## Cs2IBr (R-3m)
DFT (LDA) results
calculated band-gap energy: 3.50 eV

## ordered GaSe$_{0.25}$S$_{0.75}$ (P3m1, #156), (0001)-plane biaxial strain: +0.8%
HSE06@PBE results
calculated band-gap energy: 1.95 eV

## TaVO$_{5}$ (P2$_{1}$/m, #11), (001)-plane biaxial strain: +3.6%
hybrid DFT (HSE06) results
calculated band-gap energy: 3.14 eV

## ReSTe (R3m, #160), (0001)-plane biaxial strain: -1%
rev-vdW-DF2 results
calculated band-gap energy: 0.00 eV

## titanium(IV) oxide (P3$_{2}$21, #154)
DFT (PBEsol) results
calculated band-gap energy: 3.39 eV
expt.: TiO2 (phase not stated): band gap 3.1 eV (approximate)

## wurtzite ZnS (P63mc)
DFT (PBEsol) results
calculated band-gap energy: 2.15 eV
expt.: band gap 3.91 eV (2H, 2 K, gap at Gamma)

## ordered Ba$_{0.5}$Sr$_{0.5}$Hf$_{0.5}$Zr$_{0.5}$O$_{3}$ (R$\bar{3}$m, #166), +2% [1$\bar{1}$00] uniaxial strain
HSE06@PBE results
calculated band-gap energy: 5.16 eV

## ordered Si$_{0.5}$Ge$_{0.5}$ (P3m1, #156)
GFN1-xTB (tight binding) results
calculated band-gap energy: 0.22 eV
expt.: Si0.5Ge0.5 (alloy, amorphous): optical gap 1.45 eV (film, hydrogenated a-Si,Ge:H, about 50 at.% Ge, glow discharge, Tauc plot)

## rutile-type silicon(IV) oxide, P = 9 GPa
DFT (PBEsol) results
remark: doubtful
calculated band-gap energy: 5.78 eV
expt.: SiO2 (P42/mnm) at ambient pressure: optical gap 8.75 eV (single crystal, 290 K, optical absorption threshold)

## LaBiIn$_{2}$O$_{6}$ (P$\bar{3}$m1, #164)
PBEsol0 results
calculated band-gap energy: 3.20 eV

## LiBSe$_{2}$ (P3m1, #156), (0001)-plane biaxial strain: -1.5%
GW (G0W0@LDA) results
remark: doubtful: the step to a band edge, which was taken from another method's bands, may not hold here
calculated band-gap energy: 0.56 eV

## InGa$_{5}$Se$_{4}$S$_{2}$ (Cm, #8), (100)-plane biaxial strain: +3.6%
HSE06@PBE results
calculated band-gap energy: 1.31 eV

## ordered Ge$_{1.5}$Si$_{1.5}$N$_{4}$ (R3, #146), under +3% shear between [0001] and [11$\bar{2}$0]
HSE06@PBE results
calculated band-gap energy: 4.53 eV

## Nb$_{3}$MoO$_{8}$ (Cmmm, #65), (100)-plane biaxial strain: -2%
DFT (r2SCAN) results
calculated band-gap energy: 0.00 eV

## BaPbHf2O6 (P4/mmm), +1.6% biaxial strain in the (001) plane
HSE06@PBE results
remark: doubtful: the step to a band edge, which was taken from another method's bands, may not hold here
calculated band-gap energy: 4.74 eV

## ordered Sn$_{0.2}$Si$_{0.8}$C (I$\bar{4}$m2, #119), (001)-plane biaxial strain: +1.5%
DFT (LDA) results
calculated band-gap energy: 1.12 eV

## YSc$_{6}$InN$_{8}$ (C2/m, #12)
HSEsol results
calculated band-gap energy: 1.38 eV

## Fe$_{3}$Co$_{4}$ (R$\bar{3}$m, #166), +1.6% [11$\bar{2}$0] uniaxial strain
DFT (LDA) results
calculated band-gap energy: 0.00 eV

## Hf$_{3}$AuZn$_{2}$ (P$\bar{3}$m1, #164), +3% [0001] uniaxial strain
DFT (PBEsol) results
calculated band-gap energy: 0.00 eV

## Au4In5Ga3 (P-43m)
DFT (PBEsol) results
calculated band-gap energy: 0.00 eV

## Co$_{5}$Rh (Pmm2, #25)
DFT (LDA) results
calculated band-gap energy: 0.00 eV

## MnCoAlSn (F-43m)
DFT (r2SCAN) results
calculated band-gap energy: 0.00 eV

## CdZn$_{5}$O$_{6}$ (P3m1, #156), (0001)-plane biaxial strain: -1%
DFT (PBE) results
calculated band-gap energy: 0.19 eV

## InSbS$_{2}$ (P$\bar{6}$m2, #187)
hybrid DFT (HSE06) results
calculated band-gap energy: 0.00 eV

## TiPtS$_{2}$Se$_{2}$ (Pm, #6)
HSEsol results
calculated band-gap energy: 0.61 eV

## ordered Cs$_{0.5}$K$_{0.5}$I (P$\bar{3}$m1, #164)
DFT (PBEsol) results
calculated band-gap energy: 3.52 eV

## YAuOSe (R3m, #160), fixed YAgOSe cell
DFT (PBEsol) results
calculated band-gap energy: 0.00 eV

## PtNi$_{2}$Cu$_{4}$ (R3m, #160), +2% [0001] uniaxial strain
DFT (PBE) results
calculated band-gap energy: 0.00 eV

## In$_{2}$YAlN$_{4}$ (C2, #5)
mBJ results
calculated band-gap energy: 2.20 eV

## ordered InSe$_{0.5}$S$_{0.5}$ (R3m, #160), +1.5% [0001] uniaxial strain
PBE+D3(BJ) results
calculated band-gap energy: 0.59 eV

## KScTi$_{2}$O$_{6}$ (Amm2, #38), fixed KScZr$_{2}$O$_{6}$ cell
PW91 results
calculated band-gap energy: 2.35 eV

## Ba2SrTi3O9 (Pm)
DFT (PBEsol) results
calculated band-gap energy: 2.05 eV